First-principles data

According to HSE06 hybrid DFT, Ga2 Se1 Te1 (P-6m2, No. 187) has a calculated band gap of 0.82 eV. In experiments on GaTe0.5Se0.5 (alloy, monoclinic, C2/m), the band gap is 1.8 eV (nanostructure, photoluminescence).
At the GGA-PBEsol level, the Ge1 Si1 (001) surface (Pmma, No. 51) (11.1 Å film, hydrogen-capped) shows a calculated band gap of 1.02 eV. Experiment gives Si0.5Ge0.5 (alloy, amorphous) an optical gap of 1.45 eV (film, hydrogenated a-Si,Ge:H, about 50 at.% Ge, glow discharge, Tauc plot).
At the vdW-DF-cx level, the C1 S1 Ti1 Zr1 (11-20) surface (R3m, No. 160) (6.7 Å film) shows a calculated band gap of 0.00 eV.
At the r²SCAN+rVV10 level, the ε-FeSi (001) surface (11.1 Å film) (remark: doubtful) shows a calculated band gap of 0.00 eV. Experimentally, bulk FeSi (cubic B20, P213) has a band gap of 0.07 eV (single crystal, 10 K, infrared reflectivity with Kramers-Kronig analysis).
At the WC level, the rutile MgF2 (001) surface (P4_2/mnm, No. 136) (6.2 Å film) shows a calculated band gap of 6.29 eV. In experiments on bulk MgF2 (P42/mnm), the band gap is 12.4 eV (reflectance).
At the GGA-PBEsol level, InAlP2 (Pmn21) shows a calculated band gap of 1.29 eV. Experiment gives Al0.5In0.5P (alloy, F-43m) a smallest direct gap of 2.61 eV (film, 6e+17 carriers per cm³, p-type cladding layer in laser structure, photoreflectance).
According to HSEsol, the (001) surface of LiNbO3 (C2/c) (4.9 Å film) has a calculated band gap of 4.49 eV. As measured, bulk LiNbO3 (trigonal, R3c) has a band gap of 4.0 eV.
At the HSE06@PBE level, the baddeleyite-type NbNO (010) surface (10.0 Å film) shows a calculated band gap of 1.91 eV. Experiment gives NbNO (P21/c) a band gap of 2.1 eV (film).
At the HSE06@PBE level, the Bi1 Sb1 Se3 (100) surface (Pnma, No. 62) (17.4 Å film) shows a calculated band gap of 1.43 eV.
According to HSE06@PBE, Al1 B1 N1 P1 (R3m, No. 160) has a calculated band gap of 1.55 eV.
According to DFT-LDA, a (001) film of WSi2 (about 8 Å thick, with As for the outermost Si) has a calculated band gap of 0.00 eV.
At the HSE06 hybrid DFT level, the Pb1 S1 Sn1 Te1 (11-20) surface (R3m, No. 160) (8.6 Å film) shows a calculated band gap of 1.30 eV.